[PW91] mercury oxide in P6_3mc, No. 186: theoretical band gap = 0.00 eV; vs measured: HgO (Pnma): band gap 2.19 eV (powder, photoconductivity)
[PW91] aluminium oxide in R3m, No. 160, uniaxially strained by +2.4% along [0001]: lowest optical phonon at the zone centre (negative if imaginary) = 192.2 cm⁻¹
[PBE+D3(BJ)] AgInSn in I4mm, No. 107: density = 8.378 g/cm³, mean distance to the nearest neighbour = 3.019 Å, lattice constant a = 3.268 Å, lattice constant c = 12.67 Å, mean distance from the Ag site to its 12 nearest neighbours = 3.106 Å
[PET-OMat-S (machine-learned potential)] KLaTi2O6 in P4/mmm, No. 123, (100)-plane biaxial strain: -1.5%: energy relative to the unstrained cell = 6.290 meV/atom, mean in-plane stress, positive in tension = -5.668 GPa
[HSE06@PBE] GaAl5As6 in P3m1, No. 156: theoretical band gap = 1.90 eV
[DFT-r2SCAN] TiMoN2 in P-6m2, No. 187 (remark: doubtful: it includes the strain energy of another functional's geometry): formation energy = -1.12 eV per atom
[RPBE+D3] ordered CeTe0.5S0.5 in P4/mmm, No. 123, (100)-plane biaxial strain: +1%: magnetic moment = 0.42 μB per atom
[DFT-PBE] SmCo2Sn2 in P4/nmm, No. 129: lattice constant a = 4.457 Å, lattice constant c = 9.932 Å
[PBE+D3(BJ)] indium(II) sulfide in C2/m, No. 12, (001)-plane biaxial strain: +1%: lattice constant a = 11.81 Å, lattice constant b = 4.013 Å, lattice constant c = 4.153 Å, density = 5.308 g/cm³, mean distance to the nearest neighbour = 2.556 Å, shortest distance from In to its first shell of neighbours = 2.556 Å; vs measured: unstrained InS (Pnnm): density 5.18 g/cm³
[DFT-PBEsol] LaBiAl2O6 in R32, No. 155: formation energy = -2.75 eV per atom
[PBE+D3(BJ)] ordered Hf0.5Zr0.5Se2 in P-3m1, No. 164: lowest optical phonon at the zone centre (negative if imaginary) = 26.72 cm⁻¹
[DFT (LDA)] Al2Ga3N3As2 in R3m, No. 160: volume = 14.9 Å³ per atom
[LAK] Lu2TaNbO8 in P2, No. 3 (remark: doubtful: it includes the strain energy of another functional's geometry): formation energy = -3.51 eV per atom
[DFT-PBE] In6SbBi5 in Pmm2, No. 25 (remark: doubtful): density of states within about 0.4 eV of the Fermi level = 0.300 states/eV per atom
[DFT-PBE] TiMo2NiSi4 in Pm, No. 6, uniaxially strained by -3% along [100]: volume = 13.7 Å³ per atom
[GW (G₀W₀@PBE)] PbTe in Fm-3m: theoretical smallest direct gap = 1.004 eV; vs measured: smallest direct gap 0.32 eV (rocksalt, 300 K)
[AM05] Nb2TiVSe8 in C2/m, No. 12, (001)-plane biaxial strain: +1.5%: magnetic moment = 0.17 μB per atom
[BLYP] Cu2AlSe2 in I4/mmm, No. 139: theoretical band gap = 0.00 eV
[PBE+U] CsRbVF5 in Cmcm, No. 63: largest spin moment on one atom = 1.890 μB
[PET-MAD-S 1.6 (machine-learned potential)] HfSi3C2Ge2 in P3m1, No. 156: shear modulus (Hill average) = 43.69 GPa, Young's modulus (Hill average) = 118.6 GPa, elastic constant C11 = 204.7 GPa, elastic constant C12 = 91.23 GPa, elastic constant C13 = 86.28 GPa, elastic constant C33 = 337.8 GPa
[DFT-PBEsol] Bi2BrICl4, two-dimensional (2D) nanosheet, +0.5% equibiaxial in-plane strain (remark: doubtful): ionization energy = 7.29 eV
[DFT-PBE] HfSn3O8 in P2/m, No. 10: volume = 12.6 Å³ per atom
[r2SCANh] Sc3YGaN5 in R3m, No. 160: theoretical smallest direct gap = 2.288 eV
[DFT-PBE] Rb2FBr in P4/mbm, No. 127, uniaxially strained by +0.5% along [100] (remark: doubtful): hole mass (harmonic mean over directions) = 1.124 m_e
[PBEsol+D3(BJ)] MgCdZn2S4 in Pm, No. 6, (001)-plane biaxial strain: +3%: theoretical band gap = 1.52 eV
[PET-MAD-S 1.6+D3(BJ) (machine-learned potential)] Ga4P2AsSb in I-4, No. 82, +1.6% equibiaxial strain in (110), other strain components zero: energy relative to the unstrained cell = 6.117 meV/atom, mean in-plane stress, positive in tension = 2.571 GPa
[DFT-PBE] MgHf2O5 in Cmcm, No. 63: volume = 13.6 Å³ per atom
[DFT-PBEsol] WCu in P4/nmm, No. 129: density = 14.81 g/cm³, mean distance to the nearest neighbour = 2.570 Å, lattice constant a = 3.177 Å, lattice constant c = 5.495 Å, mean distance from the W site to its 14 nearest neighbours = 2.822 Å
[DFT-PBEsol] Ga2AlP3 in Cc: theoretical band gap = 1.48 eV
[DFT-PBE] delta′-NbN in P63/mmc (remark: doubtful: it includes the strain energy of another functional's geometry): formation energy = -1.13 eV per atom; vs measured: NbN (phase not stated): formation enthalpy -56.2 kcal/mol (298 K)
[DFT-PBEsol] niobium monophosphide in I4_1md, No. 109, uniaxially strained by -2% along [110]: energy relative to the unstrained cell = 7.837 meV/atom, uniaxial stress, positive in tension = -8.116 GPa
[AM05] wurtzite indium(III) arsenide: bulk modulus = 54 GPa; vs measured: InAs (F-43m): bulk modulus 57.94 GPa